First-principles data

DFT (r2SCAN) predicts that KPH (#1) has a bulk modulus of 13 GPa. DFT-PBEsol predicts that beta-BaCu₂S₂ has a volume of 18.5 Å³/atom. As measured, BaCu2S2 (Pnma) has a volume of 19.67 Å³/atom (diffraction). HSE06+D3(BJ) gives C₂₃H₁₁F₅Se₂S₂ (#2) a bulk modulus of 9 GPa. DFT (r2SCAN) gives Ni₂Au₂Sn₃ (#38) a density of states within about 0.2 eV of the Fermi level of 0.543 states/eV per atom. rVV10 predicts that GeH₃BrClF (#62) (remark: doubtful) has an electron effective mass of 1.98 m_e. DFT-PBEsol predicts that In₂AlP₂As (#156) has a hole mass (harmonic mean over directions) of 0.148 m_e. DFT-PBEsol gives Zr₃PtNiMnAl₃ (#174) an elastic constant C44 of 93.17 GPa, a Poisson's ratio (Hill average) of 0.312, a longitudinal speed of sound in a polycrystal of 5.647 km/s, a transverse speed of sound in a polycrystal of 2.953 km/s and an elastic Debye temperature of 389.1 K. DFT (r2SCAN) predicts that Ti₄CrMoFe₂ (#123) (remark: doubtful: the cells may be in different spin or electronic states, so their differences needn't come from the stated change) has a density of states within about 0.2 eV of the Fermi level of 0.958 states/eV per atom, a shear modulus (Hill average) of 72.83 GPa, a Young's modulus (Hill average) of 193.5 GPa, an elastic constant C11 of 286.0 GPa, an elastic constant C12 of 163.4 GPa and an elastic constant C13 of 122.7 GPa.